DFT results

ZrTi2Se6 (space group C2/m)
functional: HSE06+D3(BJ)
remark: doubtful: it includes the strain energy of another functional's geometry
formation energy: -1.33 eV atom⁻¹

ScO$_{2}$ (space group C2/m)
functional: HSE06+BSE
binding energy of the first direct exciton: 0.814 eV
lowest bright exciton energy: 4.582 eV
refractive index at 589 nm including excitonic effects: 2.208

CsIF (space group I4/mmm)
functional: PBE0
calculated minimum direct energy gap: 3.726 eV

HfVCrN$_{3}$ (space group P3m1)
functional: WC
remark: doubtful: it includes the strain energy of another functional's geometry
formation energy: -1.18 eV atom⁻¹

Y$_{2}$C (space group R$\bar{3}$m)
functional: HSE06
average volume per atom: 23.1 Å3/atom
experiment: volume 22.71 Å³/atom (diffraction)

full-Heusler AlCo$_{2}$Mn, (110) plane strained biaxially by -0.8%
functional: MACE-MPA-0 (machine-learned potential)
strain energy per atom: 1.881 meV per atom
average in-plane stress (σ$_{xx}$ + σ$_{yy}$)/2 (tensile > 0): -3.276 GPa

Pd$_{3}$CoGe$_{2}$Si$_{2}$ (space group P4mm), same cell size and shape as PtPd$_{3}$Ge$_{2}$Si$_{2}$
functional: r2SCAN
remark: doubtful: the average over energy may be far from the value at the Fermi level itself, and can even change the other way
DOS near E$_{F}$ (about ±0.2 eV): 0.232 states/eV per atom

C$_{4}$Cl$_{6}$ (space group C2/m), under 1.5 GPa
functional: LDA
direction-averaged hole mass m$_{h}$ (harmonic mean): 1.901 mₑ